Simulation summary

| compound | symmetry | system | experimental value | functional | remark | result |
|---|---|---|---|---|---|---|
| Ti$_{3}$AuC | Cmcm, No. 63 | - | - | r2SCAN+SOC | - | density of states within about 0.4 eV of the Fermi level 0.693 states/eV per atom |
| Hf$_{4}$InGeN$_{2}$ | P$\bar{6}$m2, No. 187 | neutral In-site vacancy (VIn), 32-atom cell, μ$_{i}$ = μ$_{i}$(pure element) | - | MACE-MPA-0 (machine-learned potential) | - | defect formation energy 1.57 eV |
| WAlO$_{4}$ | Cmmm, No. 65 | Si at the O position (SiO) (next to 1 Al and 2 W), Si doping level: 25% | - | r2SCAN+SOC | - | density of states within about 0.4 eV of the Fermi level 0.287 states/eV per atom |
| Ta$_{2}$Nb$_{4}$C$_{3}$N$_{3}$ | P$\bar{3}$m1, No. 164 | neutral Nb-site vacancy (VNb) (site 1 of 2), 48-atom supercell | - | SG4 | - | density of states within about 0.4 eV of the Fermi level 0.309 states/eV per atom |
| HfCuAl$_{2}$ | P4/mmm, No. 123 | - | - | DFT (LDA) | - | density of states within about 0.4 eV of the Fermi level 0.377 states/eV per atom |
| ZrTi$_{3}$Fe$_{2}$As$_{3}$ | Amm2, No. 38 | - | - | DFT-HSE06 | - | net moment 0.58 μB/atom |
| Sn$_{3}$Si$_{4}$C$_{3}$ | P1, No. 1 | Ge at the C position (GeC) (site 3 of 3), substituted fraction x = 1/9 | - | DFT-HSE06 | doubtful: it includes the strain energy of another functional's geometry | substitution energy -0.48 eV |
| MnPt2Zn8 | Immm | (010) surface, 10.5 Å film | - | HISS | not the ground state; doubtful | spin polarisation near the Fermi level 4.95 % |
| La2CoMnO6 | R-3 | - | La2CoMnO6 (P21/c): saturation moment per atom 0.568 μB (powder, 5 K, vibrating-sample magnetometry at 5 T) | DFT-HSE06 | - | net moment 0.60 μB/atom |
| RuFeCoGa | F$\bar{4}$3m, No. 216 | Zn at the Co position (ZnCo), Zn doping level: 25% | - | DFT-PBEsol | - | density of states within about 0.4 eV of the Fermi level 0.583 states/eV per atom; spin polarisation near the Fermi level -13.86 %; net spin moment of the cell 16.78 μB; largest spin moment on one atom 2.781 μB |
| ordered Cd$_{0.25}$Zn$_{0.75}$S$_{0.5}$Se$_{0.5}$ | Cm, No. 8 | (010)-oriented surface, t$_{film}$ = 9.9 Å | - | DFT-r2SCAN | - | surface energy 0.44 J/m2 |
| Cd3STe2 | P3m1 | (11-20) surface, 11.1 Å film | - | MGGAC | - | electron affinity 3.83 eV |
| TiGaAl | I4$_{1}$/amd, No. 141 | Mn at the Ti position (MnTi), substituted fraction x = 1/8 | - | DFT-HSE06 | - | substitution energy 1.25 eV |
| Au$_{4}$Cu$_{4}$In | I4/m, No. 87 | (100)-oriented surface, t$_{film}$ = 8.0 Å | - | DFT-r2SCAN | doubtful | density of states within about 0.2 eV of the Fermi level 0.291 states/eV per atom |
| MnCo$_{4}$Al$_{5}$ | P4/mmm, No. 123 | (110)-oriented surface, t$_{film}$ = 6.0 Å | - | MACE-MPA-0 (machine-learned potential) | - | surface energy 1.99 J/m2 |
| L12 MnPt$_{3}$ | Pm$\bar{3}$m, No. 221 | (311)-oriented surface, t$_{film}$ = 7.0 Å | - | DFT (LDA) | - | net moment 1.08 μB/atom |
| Ca2MnPt4Ga3 | P-4m2 | neutral N interstitial, 30-atom cell | - | PBEsol+DMFT | - | largest lasting moment of a d shell in the paramagnet 3.789 μB; largest instantaneous moment of a d shell 3.902 μB |
| NbIr$_{2}$Cu | I4/mmm, No. 139 | - | - | DFT-r2SCAN | - | bulk modulus 274 GPa |
| BaAg$_{3}$In | - | (100)-oriented slab, roughly 8 Å in thickness, outermost Ag sites occupied by Cu | - | HSEsol+SOC | - | work function 3.30 eV |
| Sr$_{2}$In$_{2}$O$_{5}$ | C2/m, No. 12 | (100)-oriented surface, t$_{film}$ = 9.6 Å | - | HSEsol | - | ionization energy 4.74 eV |
| Sc$_{3}$Au$_{2}$Ga$_{4}$ | C2/m, No. 12 | (001)-oriented surface, t$_{film}$ = 14.6 Å | - | rev-vdW-DF2 | - | work function 4.28 eV |
| La$_{2}$Sc$_{2}$Ge$_{2}$N | I4/mmm, No. 139 | (100)-oriented surface, t$_{film}$ = 4.4 Å | - | DFT-HSE06 | - | work function 2.48 eV |
| NbV$_{2}$C$_{2}$ | R$\bar{3}$m, No. 166 | (11$\bar{2}$0)-oriented surface, t$_{film}$ = 10.5 Å | - | DFT-PBEsol | - | work function 3.74 eV |
| CaPtZn$_{3}$ | Cmcm, No. 63 | - | - | DFT-HSE06 | doubtful: it includes the strain energy of another functional's geometry | energy of formation -0.49 eV/atom |